First-principles data

Task: estimate the r2SCAN+U result for Mn4Ti3Ge5O20 [P-1].
Answer: maximum atomic magnetic moment μ_max 4.19 μ_B, net magnetization 0.00 T and energy by which FM order is favored over the best competing order -2 meV per magnetic atom

As measured, FeAsO4 (P21/c) has an ordered moment of 4.01 μB (for Fe, 4.2 K, time-of-flight neutron powder diffraction).
Q: What does HSE06 hybrid DFT give for ferric arsenate (FeAsO4) [Cmmm]?
A: The maximum atomic magnetic moment μ_max is 4.01 μ_B, the net magnetization is 0.00 T and the energy by which FM order is favored over the best competing order is -6 meV per magnetic atom.

Q: What does HSE06 hybrid DFT give for RaNbO3 [Pm-3m]?
A: The maximum atomic magnetic moment μ_max is 0.13 μ_B and the net magnetization is 0.04 T.

Q: What does r2SCAN meta-GGA give for Y5Ga3 [I4/mcm] (remark: the magnetic order is undecided)?
A: The maximum atomic magnetic moment μ_max is 0.08 μ_B, the net magnetization is 0.05 T and the energy by which FM order is favored over the best competing order is 3 meV per magnetic atom.

Task: estimate the r2SCAN+U result for weberite-type Ba2U2O7 (remark: the magnetic order is undecided).
Answer: maximum atomic magnetic moment μ_max 0.90 μ_B, net magnetization 0.00 T and energy by which FM order is favored over the best competing order -3 meV per magnetic atom

Q: What does r2SCAN meta-GGA give for Mn4GaAl5 [C2/m]?
A: The maximum atomic magnetic moment μ_max is 3.04 μ_B, the net magnetization is 0.89 T, the Fermi-level spin polarization magnitude is 18 % and the energy by which FM order is favored over the best competing order is 24 meV per magnetic atom.

When MnF3 (monoclinic, C2/c) is measured, the ordered moment is 4 μB (for Mn, 4.2 K).
Q: What does r2SCAN meta-GGA give for MnF3 [R-3c]?
A: The maximum atomic magnetic moment μ_max is 3.35 μ_B, the net magnetization is 0.86 T and the energy by which FM order is favored over the best competing order is 23 meV per magnetic atom.

Q: What does r2SCAN meta-GGA give for HoCoSi [Pnma] (remark: 4f moments left out)?
A: The maximum atomic magnetic moment μ_max is 0.99 μ_B, the net magnetization is 0.00 T, the Fermi-level spin polarization magnitude is 0.00 % and the energy by which FM order is favored over the best competing order is -29 meV per magnetic atom.

Q: What does r2SCAN meta-GGA give for Fe2IrAu5 [P4/mmm]?
A: The maximum atomic magnetic moment μ_max is 3.29 μ_B, the net magnetization is 0.00 T, the Fermi-level spin polarization magnitude is 0.00 % and the energy by which FM order is favored over the best competing order is -104 meV per magnetic atom.

Q: What does r2SCAN meta-GGA give for TlGdTi2O6 [Pmc21] (remark: the magnetic order is undecided)?
A: The maximum atomic magnetic moment μ_max is 6.89 μ_B, the net magnetization is 0.00 T and the energy by which FM order is favored over the best competing order is 0.0 meV per magnetic atom.

In the lab, FeTe (P4/nmm) shows an ordered moment of 2 μB (for Fe).
Task: estimate the r2SCAN meta-GGA result for iron telluride (FeTe) [Cmme].
Answer: maximum atomic magnetic moment μ_max 3.10 μ_B and net magnetization 0.00 T

Q: What does r2SCAN meta-GGA give for Fe2Ge3 [P-4c2]?
A: The maximum atomic magnetic moment μ_max is 1.87 μ_B, the net magnetization is 0.00 T and the energy by which FM order is favored over the best competing order is -257.6 meV per magnetic atom.

As measured, Ba4Mn3O10 (Cmce) has an ordered moment of 2.23 μB (orthorhombic, zigzag chains of face-sharing trimers, powder, for Mn, neutron diffraction).
Task: estimate the r2SCAN+U result for Ba4Mn3O10 [Cmce].
Answer: maximum atomic magnetic moment μ_max 2.55 μ_B, net magnetization 0.00 T and energy by which FM order is favored over the best competing order -20 meV per magnetic atom

Q: What does r2SCAN meta-GGA give for LiCuFeSnS4 [I-4]?
A: The maximum atomic magnetic moment μ_max is 3.26 μ_B, the net magnetization is 0.00 T and the energy by which FM order is favored over the best competing order is -9 meV per magnetic atom.

Measurements on Cr2O3 (R-3c) find an ordered moment of 2.76 μB (for Cr, extrapolated to 0 K).
Q: What does r2SCAN meta-GGA give for chromia (Cr2O3) [R-3c]?
A: The maximum atomic magnetic moment μ_max is 2.35 μ_B, the net magnetization is 0.00 T and the energy by which FM order is favored over the best competing order is -72 meV per magnetic atom.

Task: estimate the r2SCAN meta-GGA result for Li4Mn2As3 [Imm2].
Answer: maximum atomic magnetic moment μ_max 4.13 μ_B, net magnetization 0.64 T, Fermi-level spin polarization magnitude 100 % and energy by which FM order is favored over the best competing order 29 meV per magnetic atom

Task: estimate the r2SCAN+U result for FeS2O6 [P-1].
Answer: maximum atomic magnetic moment μ_max 3.47 μ_B, net magnetization 0.00 T and energy by which FM order is favored over the best competing order -4 meV per magnetic atom

In experiments on CaCuO2 (P4/mmm), the ordered moment is 0.51 μB (for Cu).
Task: estimate the r2SCAN+U result for CaCuO2 [Cmmm].
Answer: maximum atomic magnetic moment μ_max 0.58 μ_B, net magnetization 0.00 T and energy by which FM order is favored over the best competing order -122 meV per magnetic atom

Task: estimate the r2SCAN meta-GGA result for YRuBe2B2 [Pbam] (remark: the magnetic order is undecided).
Answer: maximum atomic magnetic moment μ_max 0.36 μ_B, net magnetization 0.00 T, Fermi-level spin polarization magnitude 0.00 % and energy by which FM order is favored over the best competing order -3 meV per magnetic atom

Q: What does r2SCAN meta-GGA give for CaMnB4 [Cmmm]?
A: The maximum atomic magnetic moment μ_max is 2.07 μ_B, the net magnetization is 0.00 T, the Fermi-level spin polarization magnitude is 0.00 % and the energy by which FM order is favored over the best competing order is -109 meV per magnetic atom.

Q: What does r2SCAN meta-GGA give for Cu4VO5 [P1]?
A: The maximum atomic magnetic moment μ_max is 0.31 μ_B, the net magnetization is 0.00 T, the Fermi-level spin polarization magnitude is 0.00 % and the energy by which FM order is favored over the best competing order is -14 meV per magnetic atom.

Task: estimate the HSE06 hybrid DFT result for MgBeMn2Ga4Mo3O16 [P3m1].
Answer: maximum atomic magnetic moment μ_max 4.17 μ_B and energy by which FM order is favored over the best competing order -1 meV per magnetic atom

Task: estimate the r2SCAN meta-GGA result for Co3Be5B [P-62m].
Answer: maximum atomic magnetic moment μ_max 0.80 μ_B, net magnetization 0.36 T, Fermi-level spin polarization magnitude 34 % and energy by which FM order is favored over the best competing order 4.5 meV per magnetic atom

Experimentally, MgCr2O4 (Fd-3m) has an ordered moment of 2.2 μB (spinel, for Cr).
Q: What does r2SCAN+U give for spinel magnesium chromite?
A: The maximum atomic magnetic moment μ_max is 2.44 μ_B, the net magnetization is 0.00 T and the energy by which FM order is favored over the best competing order is -26 meV per magnetic atom.

Task: estimate the r2SCAN meta-GGA result for Fe2CoBe [F-43m].
Answer: maximum atomic magnetic moment μ_max 2.61 μ_B, net magnetization 1.78 T, Fermi-level spin polarization magnitude 55 % and energy by which FM order is favored over the best competing order 108 meV per magnetic atom

Task: estimate the r2SCAN+U result for RbCoMnO4 [P21/m].
Answer: maximum atomic magnetic moment μ_max 2.67 μ_B, net magnetization 0.00 T and energy by which FM order is favored over the best competing order -2 meV per magnetic atom

As measured, CrO2 (P42/mnm) has a saturation magnetisation of 0.647 T (298 K).
Q: What does r2SCAN+U give for chromium dioxide (CrO2) [Pbca]?
A: The maximum atomic magnetic moment μ_max is 1.89 μ_B, the net magnetization is 0.79 T, the Fermi-level spin polarization magnitude is 100 % and the energy by which FM order is favored over the best competing order is 77 meV per magnetic atom.

Task: estimate the r2SCAN meta-GGA result for Li2HfV6N9 [P63/mcm] (remark: the magnetic order is undecided).
Answer: maximum atomic magnetic moment μ_max 0.16 μ_B, net magnetization 0.00 T, Fermi-level spin polarization magnitude 0.00 % and energy by which FM order is favored over the best competing order -2 meV per magnetic atom

Task: estimate the r2SCAN+U result for YbMg8V3O12 [P-3m1].
Answer: maximum atomic magnetic moment μ_max 2.22 μ_B, net magnetization 0.00 T and energy by which FM order is favored over the best competing order -225 meV per magnetic atom

Q: What does r2SCAN meta-GGA give for NaBa2CoN2 [P42/mnm]?
A: The maximum atomic magnetic moment μ_max is 1.61 μ_B, the net magnetization is 0.18 T and the energy by which FM order is favored over the best competing order is 2 meV per magnetic atom.

Q: What does r2SCAN meta-GGA give for Mg2NiIrO6 [P21/c]?
A: The maximum atomic magnetic moment μ_max is 1.22 μ_B, the net magnetization is 0.12 T, the Fermi-level spin polarization magnitude is 99 % and the energy by which FM order is favored over the best competing order is -73 meV per magnetic atom.

In the lab, Sr2CuO3 (Immm) shows an ordered moment of 0.06 μB (for Cu).
Task: estimate the r2SCAN+U result for distrontium cuprate (Sr2CuO3) [Immm].
Answer: maximum atomic magnetic moment μ_max 0.53 μ_B, net magnetization 0.00 T and energy by which FM order is favored over the best competing order -172 meV per magnetic atom